crystal  symmetry  case  method  remark  result  observed
Co7Al  #225  +1.5% strain along [001], no Poisson relaxation  PET-OMat-S (machine-learned potential)  -  lowest optical phonon at the zone centre (negative if imaginary) 86.70 cm⁻¹  -
ordered Ca2NCl0.5I0.5  #187  under 8 GPa  TPSSh  -  theoretical band gap 2.89 eV  -
Ti3Si4  I4/mmm  on the lattice of W3Si4  DFT-PBEsol  -  density of states within about 0.2 eV of the Fermi level 0.879 states/eV per atom  -
B19 AuCd  Pmma  -  DFT-PBEsol  doubtful  lattice constant b 3.071 Å; lattice constant c 4.983 Å  a = 4.766, b = 3.151, c = 4.859 Å (on the paper's own axes)
ordered ZnS0.8Te0.2  #119  -  r²SCAN+SOC  doubtful: it includes the strain energy of another functional's geometry  formation energy -0.87 eV/atom  -
NbMn4In  #216  -  DFT-PBEsol  -  volume 13.0 Å³/atom  -
Ba4Po3Te  #221  -  DFT-HSE06  -  volume 45.7 Å³/atom  -
La3YS4  #65  -  DFT-PBEsol  without LO-TO splitting  highest zone-center phonon 286 cm-1  -